DFT results

Task: estimate the DFT (r2SCAN) result for Pb$_5$S$_3$Se$_3$Sn (Cm).
Answer: volume 28 Å³/atom

Task: estimate the DFT (r2SCAN) result for Ni$_2$P$_2$Tm (I4/mmm).
Answer: volume 14 Å³/atom

Task: estimate the DFT (r2SCAN) result for As$_2$InP$_4$Se$_{12}$Tl (P1).
Answer: volume 28 Å³/atom

Task: estimate the DFT (PBEsol) result for AgIrSc$_2$ (Fm$\bar{3}$m).
Answer: volume 18 Å³/atom

Task: estimate the SevenNet-l3i5 (machine-learned potential) result for Cr$_2$O$_6$Te (P4$_2$/mnm).
Answer: volume 11 Å³/atom
Measurements on it find a volume of 10.35 Å³/atom (diffraction).

Task: estimate the SevenNet-l3i5 (machine-learned potential) result for Hf7Zr3 (Immm).
Answer: volume 23 Å³/atom

Q: What does EAM (force field) give for Mo$_2$TaW (Immm)?
A: The volume is 16 Å³/atom.

Task: estimate the DFT (PBEsol) result for FeNiPdPt (R3m).
Answer: volume 13 Å³/atom

Q: What does rVV10 give for Mg2MnCl6 (C2/m)?
A: The volume is 22 Å³/atom.

Q: What does PET-MAD-S 1.6 (machine-learned potential) give for ordered PdBiTe$_{0.75}$Se$_{0.25}$ (R3)?
A: The volume is 25 Å³/atom.

Task: estimate the DFT (PBEsol) result for Au$_2$IrMg$_3$ (P4/mmm).
Answer: volume 16 Å³/atom

Q: What does SevenNet-l3i5 (machine-learned potential) give for Al$_6$AuHf$_2$Ni$_2$Pt$_3$Zr$_4$ (Cm)?
A: The volume is 17 Å³/atom.